Na in Im-3m by PBE -> volume per atom 37 Å³/atom [observed: volume = 37.98 Å³/atom (78 K, diffraction)]
Ti₂GeC MAX phase in #194 by AM05 -> volume per atom 13 Å³/atom
cesium silver bismuth bromide double perovskite by r2SCANh -> volume per atom 36 Å³/atom
chalcopyrite CdSiAs2 in I-42d by revTPSS -> volume per atom 24 Å³/atom